Computed values

According to rVV10, C8H6Te2 in P21/c (at 1 GPa) has an average volume per atom of 12.5 Å3/atom.
According to PET-OMat-S (machine-learned potential), La1 Ni1 O3 in Imma (biaxially strained by -3% in the (001) plane) has an average volume per atom of 11.3 Å3/atom. As measured, unstrained La1 Ni1 O3 (R-3c) has a volume of 11.25 Å³/atom (diffraction).
At the HSE06 level, Fe4 S5 in Cmcm (remark: doubtful: the result may owe much to the strain of another method's geometry) shows a maximum site-projected spin moment of 3.073 Bohr magnetons.
At the PBEsol level, Zr3Nb3Ir2 in Pmm2 shows a B_0 of 193 GPa.
According to PBEsol, Cu1 Fe1 O6 P2 in R3 has a magnetization M of 0.50 μB/atom.
At the HSE06 level, Pb5 S3 Sn1 Te3 in P3m1 (ε = +2.4% along [0001], all other strain components zero) shows an average nearest-neighbour interatomic distance of 3.037 angstrom, a shortest bond length from Sn to its first coordination sphere of 2.884 angstrom and a longest Sn–neighbour distance in the first coordination sphere of 3.264 angstrom.
According to GFN1-xTB (tight binding), Ag2 Cl4 Zn1 in C2 has an average volume per atom of 27.4 Å3/atom.
At the HSE06 level, InAl3As2P2 in P3m1 shows a calculated smallest direct gap of 2.409 eV.
At the PBEsol+SOC level, Sr2CrTaO6 in I4/m (remark: not the ground state) shows a maximum site-projected spin moment of 2.663 Bohr magnetons and a magnitude of the largest atomic orbital magnetic moment of 0.047 Bohr magnetons.
At the MVS level, In1 N2 S1 Ti4 in P-6m2 shows a DOS within ~0.2 eV of E_F of 0.518 states/eV per atom.
At the rVV10 level, Al4 Co3 in I4/mmm (biaxially strained by +1.5% in the (001) plane) shows a magnetization M of 0.39 μB/atom.
At the BEEF-vdW level, Fe2 Ni1 in Immm (biaxially strained by -1% in the (010) plane) shows a magnetization M of 1.92 μB/atom.
At the optB88-vdW level, ScTe in P63/mmc (-0.75% biaxial strain in the (10-10) plane) shows a calculated electronic band gap of 0.00 eV.
At the r2SCAN level, Cs2 Te3 in Cmc21 (ε = +2% along [100], all other strain components zero) shows a calculated electronic band gap of 0.76 eV.
At the HSE06 level, In3GaPAs3 in Cm (-2% biaxial strain in the (001) plane) shows a calculated electronic band gap of 0.69 eV.
According to r2SCAN, orthorhombic perovskite lanthanum indate has a calculated density of 7.104 g cm⁻³, an average nearest-neighbour interatomic distance of 2.211 angstrom, a cell length a of 5.956 angstrom, a lattice constant b of 8.257 angstrom, a c-axis lattice parameter of 5.736 angstrom and an average In-site bond length (6 nearest neighbors) of 2.176 angstrom. Experiment gives it a = 5.933, b = 8.22, c = 5.712 Å (powder XRD, on the paper's own axes).
At the PBEsol level, orthorhombic AgCNS in Pnnm (biaxially strained by +3% in the (001) plane) shows an average electron effective mass of 0.67 m₀.
At the LDA level, Mg5 S2 Te4 Zn1 in P3m1 shows a hole effective mass (harmonic mean over directions) of 0.455 m₀.
At the HSE06 level, Ge2H12B2N2 in P21/c (at 2 GPa) shows a calculated smallest direct gap of 4.710 eV.
According to G0W0+BSE, cinnabar-type mercury selenide ([11-20], [1-100] shear strain component = +1.2%) has a median energy of optical excitations of 3.988 eV.
According to HSE06, NbS2 in P42/mnm has an average volume per atom of 20.1 Å3/atom.
At the PBEsol level, MnIrCoSn in F-43m shows a DOS within ~0.2 eV of E_F of 0.272 states/eV per atom, an average Fermi velocity of 6.038 10⁵ m/s, a near-E_F spin polarization of 88.15 % and a maximum site-projected spin moment of 3.406 Bohr magnetons.
According to PBEsol, Au1 Pt3 Zn4 in P4/mmm (uniaxially strained by +1% along [100]) has a DOS within ~0.2 eV of E_F of 0.244 states/eV per atom, a strain energy E_s of 0.532 meV atom⁻¹ and a uniaxial stress (tension positive) of 1.341 GPa.
At the SCAN level, Ca2 Cu4 Ge3 Sc1 in P-4m2 (remark: doubtful: it includes the strain energy of another functional's geometry) shows an E_form of -0.45 eV/atom.
At the LDA level, Cu1 Ir3 Zn4 in Cmcm (remark: doubtful: it includes the strain energy of another functional's geometry) shows an E_form of -0.21 eV/atom.
At the PBEsol level, Cl6 In1 K1 Ti1 Tl1 in R3 (biaxially strained by +1% in the (11-20) plane) shows an average volume per atom of 28.9 Å3/atom.
At the rSCAN level, gamma-zirconium monohydride (biaxially strained by -0.8% in the (001) plane) (remark: doubtful) shows an average Fermi velocity of 3.383 10⁵ m/s.
At the PBEsol level, Au2 Br1 Cl1 I4 in Pm (remark: doubtful) shows an average electron effective mass of 1.65 m₀.
At the DSH level, Al1 O3 Sb1 in Cm shows an energy at which optical absorption first reaches 10 per micrometre of 5.048 eV, a R(589 nm) of 12.12 %, a RI at 589 nm of 2.068, a k (589 nm) of 0.000, a RI at 193 nm of 2.342 and a k (193 nm) of 0.750.
According to PBEsol, As1 Hg1 In1 S1 in R3m has a Hill-averaged shear modulus G_H of 21.64 GPa, a VRH-averaged elastic modulus E of 57.48 GPa, a stiffness matrix element C11 of 88.52 GPa, a stiffness matrix element C12 of 39.58 GPa, a stiffness matrix element C13 of 36.37 GPa and a stiffness matrix element C33 of 101.0 GPa.
According to HSE06+D3, Kr in Im-3m has an average volume per atom of 55.4 Å3/atom.
At the r2SCAN+rVV10 level, a two-dimensional structure of Mo4 Se3 Te5 shows a DOS within ~0.2 eV of E_F of 0.206 states/eV per atom.